First-principles data

Q: What does DFT (LDA) give for eta-Mn$_3$N$_2$ (space group I4/mmm) (-1.6% uniaxial strain along [001])?
A: The density of states within about 0.4 eV of the Fermi level is 0.461 states/eV per atom and the largest spin moment on one atom is 3.490 μB.
Experimentally, unstrained Mn3N2 (I4/mmm) has an ordered moment of 3.4 μB (for Mn, 11 K, neutron powder diffraction).